Simulation summary

compound  symmetry  case  method  remark  result  experiment
Cr₃HfCN₃  P4/mmm, #123  -  DFT-r2SCAN  -  volume 10 Å³ per atom  -
Sc₂PSe  Pmmn, #59  (001) biaxial strain, ε = -0.75%  HSE12  -  volume 19 Å³ per atom  -
Zr-Ru-In compound Zr₅Ru₄In  P4/mmm, #123  [100] axis strained uniaxially by +2.4%  DFT-PBEsol  -  volume 18 Å³ per atom  -
Nb-Au compound NbAu  P4/mmm, #123  -  r²SCAN+rVV10  -  DOS within ~0.2 eV of E_F 0.751 states/eV per atom; Fermi-surface average of v_F 5.728 10⁵ m/s  -
lead magnesium selenide Pb₃Mg₂Se₅  R3̄m, #166  -  MACE-MPA-0 (machine-learned potential)  -  lowest zone-centre optic mode frequency (negative when imaginary) 34.22 1/cm  -
zirconium molybdenum nitride Zr₄MoN₅  R3̄m, #166  -  DFT-PBEsol  -  volume 11 Å³ per atom  -
Cu-Au-Ag-In compound CuAuAgIn  Pmm2, #25  -  DFT-PBEsol  -  imaginary part of the refractive index at 589 nm 3.073; imaginary part of the refractive index at 193 nm 1.546  -
Ti-Co-Ga-Al compound Ti₂Co₄GaAl  P4/mmm, #123  P4/mmm configuration, 33% heteroatomic pairs  DFT-PBEsol  -  volume 12 Å³ per atom  -
Hf3GeO8  Cmmm  -  GW (G0W0 from r²SCAN)  -  theoretical direct gap E_g,dir 2.784 eV  -
cotunnite HfO2  Pnma  +3% biaxial strain in the (001) plane  DFT-HSE06  -  theoretical direct gap E_g,dir 5.042 eV  unstrained HfO2 (monoclinic, P21/c): smallest direct gap = 5.61 eV (powder, 300 K, diffuse reflectance)
gallium telluride Ga₂Te₅  Cmc2₁, #36  [100] axis strained uniaxially by -0.8%  evGW@r²SCAN  -  theoretical direct gap E_g,dir 1.636 eV  Ga2Te5 (I4/m): smallest direct gap = 1.36 eV (film, optical absorption corrected for scattering)
yttrium sodium tin sulfide YNaSn₂S₄  P2/m, #10  -  LAK  doubtful: it includes the strain energy of another functional's geometry  ΔE_f -1.2 eV/atom  -
Sc3FeO6  Cmc21  -  DFT-PBEsol  not the ground state  net magnetic moment μ 0.5 μ_B/atom  -
beta-acetonitrile (C₂H₃N)  Cmc2₁, #36  at 4 GPa  HSE06+D3  -  theoretical direct gap E_g,dir 7.821 eV; directionally averaged hole effective mass (harmonic mean) 1.328 m0  -
87R-SiC  R3m  +0.75% uniaxial strain along [1-100]  DFT-HSE06  -  average strain perpendicular to the loading direction -0.108 %  -
C₇H₉NO₂Se  P1, #1  cell parameters taken from C₇H₉NO₂S  TASK  -  theoretical electronic band gap 4.9 eV  -
platinum palladium germanide PtPd₃Ge₄  Pm, #6  -  PET-MAD-S 1.6 (machine-learned potential)  without LO-TO splitting  maximum zone-center phonon frequency (no LO-TO splitting) 229 1/cm  -
Rb2I3Br  C2/m  on the lattice of K2I3Br  TASK  -  theoretical direct gap E_g,dir 2.666 eV  -
alpha-Ga₂O₃  R3̄c, #167  (101̄0) biaxial strain, ε = +2.4%  MACE-MPA-0 (machine-learned potential)  -  volume 10 Å³ per atom  unstrained Ga2O3 (C2/m): volume = 10.44 Å³/atom (273 K, diffraction)
Al₃PAs₂  P3̄m1, #164  -  DFT-r2SCAN  -  ΔE_f -0.3 eV/atom  -
Ca3SnGe5P6  Cm  -  DFT-HSE06  -  theoretical electronic band gap 0.0 eV  -
P₂Se₃S  Cm, #8  -  HSE06+D3  doubtful: the result may have an error that comes from the set-up or the analysis  average distance from the P site to its first coordination shell 2.416 Å  -
C₄₈H₂₀I₄  P1̄, #2  -  OFR2  doubtful  directionally averaged hole effective mass (harmonic mean) 4.582 m0  -
indium aluminum gallium selenide In₂AlGaSe₆  P1, #1  -  PBEsol0  -  theoretical direct gap E_g,dir 2.553 eV  -